First-principles data

| crystal | symmetry | case | method | remark | result | measured |
|---|---|---|---|---|---|---|
| 1T-TaSe2 | P-3m1 | - | r2SCAN+D3(BJ) | - | lattice constant a 3.482 Å; lattice constant c 6.279 Å; density 8.534 g/cm³; mean distance to the nearest neighbour 2.590 Å; shortest distance from Ta to its first shell of neighbours 2.590 Å; longest distance from Ta to its first shell of neighbours 2.590 Å | a = 3.47, c = 6.256 Å (3 K, neutron powder diffraction), density = 8.569 g/cm³ (1T) |
| 2H-WS2 | - | uniaxial [1-100] strain of -1% | HSE06+D3(BJ) | - | calculated smallest direct gap 2.310 eV | unstrained WS2 (P63/mmc): smallest direct gap = 1.98 eV (300 K, A exciton transition energy, exciton binding not added) |
| orthorhombic CaZrO3 | - | - | HSE06 | - | calculated smallest direct gap 5.637 eV | - |
| rhombohedral MgTaN2 | No. 166 | - | PBEsol | without LO-TO splitting | highest zone-center phonon 689 cm-1 | - |
| tetragonal Hf2ZrRh | No. 123 | uniaxial [110] strain of +1.6% | HSE06 | - | volume 20.0 Å³/atom | - |
| rhombohedral CsRb2Na3Bi2 | No. 166 | - | PBEsol | - | bulk modulus 10 GPa | - |
| tetragonal PdCuIn2 | No. 123 | - | PET-OMat-S (machine-learned potential) | - | volume 17.7 Å³/atom | - |
| trigonal HfMn2Pt9 | No. 164 | - | PBEsol+DMFT | - | largest lasting moment of a d shell in the paramagnet 3.998 μB; largest instantaneous moment of a d shell 4.095 μB | - |
| monoclinic Ba2SrPd6Sn3 | No. 12 | - | BLYP | - | calculated band gap 0.00 eV | - |
| trigonal Cd2HgSSe2 | No. 156 | - | HISS+SOC | - | electron effective mass 0.10 m_e | - |
| rhombohedral Na2CaGeCl6 | No. 146 | pressure: 2 GPa | HSE06 | - | calculated band gap 5.06 eV | - |
| trigonal WSeS | No. 164 | m/n superlattice, m = 4, n = 4 | HSE06+D3(BJ) | - | calculated band gap 1.15 eV | WSeS (P3m1): optical gap = 1.9 eV (film, 1 layer, 0 K, photoluminescence) |